Formula; Space group; Case; experiment; Functional; Average volume per atom [Å3/atom]
monoclinic TaNb2VO10; Pm; at 6 GPa; -; GGA-PBE; 12.5
YScInN3; Imm2; -; -; SevenNet-l3i5 (machine-learned potential); 13.2
rhombohedral InGaAl2P4; R3m; -; -; GGA-PBEsol; 21.5
B1 MgS; -; -; volume 17.61 Å³/atom (diffraction); r2SCAN+D3(BJ)-ATM; 17.4
NbN; Fm-3m; -; volume 10.50 Å³/atom (diffraction); rVV10; 11.1
monoclinic Pt4GeSi3; Pm; +1.2% uniaxial strain along [100]; -; GGA-PBE; 15.9
tetragonal CdSnO2; P4/nmm; at 6 GPa; -; GGA-PBEsol; 18.0
α-cristobalite SiO2; P41212; -2% uniaxial strain along [001]; unstrained SiO2 (P41212): volume 14.27 Å³/atom (296 K, diffraction); Tersoff (force field); 15.1
orthorhombic MnFe2Pt; Pmm2; -1.5% uniaxial strain along [010]; -; GGA-PBE; 13.4
Co2SiO4; Fd-3m; +3% biaxial strain in the (001) plane; unstrained Co2SiO4 (Pnma): volume 10.57 Å³/atom (diffraction); SevenNet-l3i5 (machine-learned potential); 10.1
monoclinic Li2MgGeO4; C2/m; -; -; PBEsol+D3(BJ); 8.6
orthorhombic InCuO; Cmme; at 6 GPa; -; PBE+D3(BJ); 14.9